Calculated properties

With HSE, we obtain for Ti3SSe2Te3 [P3m1] a density of states within about 0.2 eV of the Fermi level of 0.225 states/eV per atom.

Calculations on hexagonal Sc₃RuGa₂Zn₃ [P-62m] with r²SCAN yield a density of states within about 0.2 eV of the Fermi level of 0.841 states/eV per atom, a shear modulus (Hill average) of 34.58 GPa, a Young's modulus (Hill average) of 92.64 GPa, an elastic constant C11 of 130.3 GPa, an elastic constant C12 of 71.13 GPa and an elastic constant C13 of 84.36 GPa.

Calculations on L12 Fe3Pt [Pm-3m] with PBEsol+SOC yield a density of states within about 0.2 eV of the Fermi level of 1.137 states/eV per atom, a largest spin moment on one atom of 2.566 μB and a largest orbital moment on one atom, in size of 0.083 μB. In the lab, it shows an ordered moment of 2.7 μB (for Fe).

Calculations on hexagonal Co₃Si [P6₃/mmc] (uniaxial strain ∥ [1-100]: +3%) with v2-sregTM yield a density of states within about 0.2 eV of the Fermi level of 1.002 states/eV per atom.

With TM, we obtain for monoclinic BiHf₅N₄ [C2/m] a density of states within about 0.2 eV of the Fermi level of 0.456 states/eV per atom.

Calculations on orthorhombic RbKAuBr₄ [Pmmm] with GGA-PBEsol yield a density of states within about 0.2 eV of the Fermi level of 0.363 states/eV per atom.

Calculations on La2AgGa [Fm-3m] with optB86b-vdW yield a density of states within about 0.2 eV of the Fermi level of 1.098 states/eV per atom and a mean Fermi velocity of 2.718 10⁵ m/s.

With GGA-PBEsol, we obtain for ScNi5 [P6/mmm] (+6.75% shear strain between [1-100] and [11-20]) a density of states within about 0.2 eV of the Fermi level of 1.062 states/eV per atom, a spin polarisation near the Fermi level of -16.60 %, a largest spin moment on one atom of 0.303 μB, an energy relative to the unstrained cell of 14.31 meV/atom and a shear stress of 5.438 GPa.

With DFT-LDA, we obtain for tetragonal Ag₆CdGa [P4/mmm] a density of states within about 0.2 eV of the Fermi level of 0.300 states/eV per atom.

With OFR2, we obtain for monoclinic PbHgSe₂ [C2/m] a density of states within about 0.2 eV of the Fermi level of 0.155 states/eV per atom.

Calculations on tetragonal La₂HfRh₄Ge₃ [P-4m2] ((100) in-plane biaxial strain of +1%) with r²SCAN yield a density of states within about 0.2 eV of the Fermi level of 0.491 states/eV per atom, an energy relative to the unstrained cell of 2.121 meV/atom and a mean in-plane stress, positive in tension of 1.744 GPa.

With rVV10, we obtain for monoclinic HfPd₂Se₆ [C2/m] (at the lattice parameters of PtPd₂Se₆) a density of states within about 0.2 eV of the Fermi level of 0.411 states/eV per atom.